Crystal	Space group	System	Functional	Remark	Result	experimental value
hexagonal Ti9Mo6N14	P63/mcm, hexagonal	-	r²SCAN	-	enthalpy of formation -1.32 eV atom⁻¹	-
BaHfS3	Pnma	-	r²SCAN+rVV10	-	modulus of rigidity 39 GPa; Young's modulus E 102 GPa	-
monoclinic WO2(011) surface	P21, monoclinic	-	r²SCAN+U	may be polar	surface formation energy 1.64 J/m²	-
EuInCl3	Cmcm	-	r²SCAN+rVV10	the magnetic order is undecided	maximum local magnetic moment 6.84 Bohr magnetons; volume magnetization μ_0M 0.55 T; energy of the lowest non-ferromagnetic order relative to the ferromagnetic state 0.0 meV per magnetic atom	-
triclinic MnZn7In15Sn8BiSb32	P1, triclinic	-	r²SCAN+rVV10	-	compression modulus 47 GPa	-
hexagonal Sc2Co3Ge	P63/mmc, hexagonal	-	r²SCAN	-	maximum local magnetic moment 1.64 Bohr magnetons; volume magnetization μ_0M 0.48 T; absolute spin polarisation at the Fermi level 2 %; energy of the lowest non-ferromagnetic order relative to the ferromagnetic state 5 meV per magnetic atom	-
orthorhombic CoSnTe	Pbca, orthorhombic	slab: large	r²SCAN	-	DFT-r2SCAN adsorption energy of atomic fluorine -0.20 eV	-
Cu2SeS	P-3m1	-	r²SCAN	-	cell volume per atom 19.2 Å³/atom	-
tetragonal Sc16CdGe11	P-4, tetragonal	-	r²SCAN	-	cell volume per atom 20.4 Å³/atom	-
tetragonal NiPt5	I4/mmm, tetragonal	-	r²SCAN	-	enthalpy of formation -0.04 eV atom⁻¹	-
rhombohedral Hf3CO4	R-3m, rhombohedral	-	HSE06	-	B (HSE06) 255 GPa; shear modulus (HSE06) 126 GPa; Young's modulus calculated with HSE06 326 GPa	-
BaCu2SnSe4	Ama2	-	r²SCAN+rVV10	-	mass density 5.56 g/cc; E_hull (compound itself excluded from the hull) 4 meV atom⁻¹; cohesive energy 3.97 eV atom⁻¹	density = 5.501 g/cm³ (orthorhombic, X-ray density)
Tl2InAlP4	I-4	-	r²SCAN	-	mass density 5.58 g/cc; E_hull (compound itself excluded from the hull) 106 meV atom⁻¹; cohesive energy 3.16 eV atom⁻¹	-
orthorhombic CsSc3O5	Pnma, orthorhombic	-	r²SCAN+rVV10	-	enthalpy of formation -3.51 eV atom⁻¹	-
TaNbC	P21/m	-	r²SCAN	-	net magnetization 0.00 μB per atom	-
rhombohedral K2Ba3Mg2H12	R-3m, rhombohedral	-	r²SCAN	-	high-frequency dielectric constant ε_∞ (r2SCAN) 3.69	-
monoclinic Hg2ScIn3Sn2S12(001) surface	C2/m, monoclinic	-	r²SCAN+rVV10	-	surface formation energy 0.44 J/m²	-
trigonal Zr2NF2	P-3m1, trigonal	-	r²SCAN	-	cell volume per atom 13.1 Å³/atom	-
orthorhombic Na2S·5H2O	Cmcm, orthorhombic	-	r²SCAN	-	cell volume per atom 9.6 Å³/atom	volume = 9.79 Å³/atom (diffraction)
Zr2TaRe3	R-3m	(0001) surface	r²SCAN	-	E_vac − E_F 2.90 eV	-
cubic K3SbSe3(111) surface	P213, cubic	-	r²SCAN+rVV10	-	surface formation energy 0.37 J/m²	-
monoclinic NaTiSi2O6(110) surface	C2/c, monoclinic	-	r²SCAN	-	ionisation energy 3.61 eV	-
Mg2Ti2C	P-3m1	(0001) surface	r²SCAN	-	surface formation energy 0.98 J/m²	-
tetragonal Rb3Zn4GaF12	I4mm, tetragonal	-	r²SCAN+rVV10	-	mass density 5.00 g/cc; E_hull (compound itself excluded from the hull) 56 meV atom⁻¹; cohesive energy 3.84 eV atom⁻¹	-